Simulation summary

NbTaO5 [Cm] by HSE06 => elastic Debye temperature 300.9 K
C40 CrSi2 [P6222] by PBE0 => computed widest gap near the Fermi level 2.112 eV, computed gap between filled and empty levels 2.112 eV [observed: band gap = 0.4 eV (hexagonal C40, quoted from earlier experiments)]
InGa6P7 [R3m], neutral Ga vacancy (site 6 of 6), 42-atom cell, from the pure elements by r2SCAN => defect formation energy 4.7 eV
Zn4Cu4Ca [I4/m] by r2SCAN => energy of formation -0.1 eV per atom
C1b SnPtMn by PBEsol => elastic constant C44 33.12 GPa, largest spin moment on one atom 3.669 μB, Poisson's ratio (Hill average) 0.390, longitudinal speed of sound in a polycrystal 3.854 km/s, transverse speed of sound in a polycrystal 1.639 km/s, elastic Debye temperature 206.3 K [observed: ordered moment = 3.52 μB (cubic half-Heusler, for Mn, 2 K, powder neutron diffraction)]
Ge5Si4C(11-20) slab [R3m], 7.6 Å slab by HSE06 (remark: doubtful: it includes the strain energy of another functional's geometry) => surface energy 1.0 J/m²
magnetite (Fe3O4) [Fd-3m], Cl substituting for Fe (4-fold site), 1 in 12 by r2SCAN => density of states within about 0.4 eV of the Fermi level 0.381 states/eV per atom, spin polarisation near the Fermi level -95.96 %, net spin moment of the cell 53 μB, largest spin moment on one atom 4.008 μB
NbTeI3 [P2/c], sheet, 2-layer stack by rev-vdW-DF2 => mean electron mass 0.80 electron masses
ordered In0.5Al0.5P0.75As0.25(11-20) slab [P3m1], 10.1 Å slab by mBEEF (remark: doubtful: it includes the strain energy of another functional's geometry) => surface energy 0.7 J/m²
Zn5PdSc2 [P21/m], Y incorporated on the Sc sublattice (10-fold site), 1 out of 8 by PBEsol => density of states within about 0.4 eV of the Fermi level 0.461 states/eV per atom
NiAg2Sr2O2Se2(100) slab [I4/mmm], 4.0 Å slab by PBEsol => net moment 0.2 μB per atom
PdRb2I2Br4 [I4/mmm], neutral Br vacancy, 36-atom simulation cell by AM05 => net spin moment of the cell 1 μB, largest spin moment on one atom 0.395 μB
NiRuW2, (100) film, film thickness ca. 8 Å, Miller indices {110} in the underlying tetragonal lattice, Co substitution at the outermost Ni positions by vdW-DF3-opt2 => density of states within about 0.2 eV of the Fermi level 1.116 states/eV per atom
CaBa2SeO6(110) slab [Fm-3m], 5.8 Å slab by HISS+SOC => computed smallest direct gap 3.792 eV
Hf3S4Se2 [P31m], sheet, 3-layer stack by rVV10 => ionization potential 6.1 eV
Zn2AuCa(001) slab [Cmcm], 10.2 Å slab by r2SCAN => surface energy 1.0 J/m²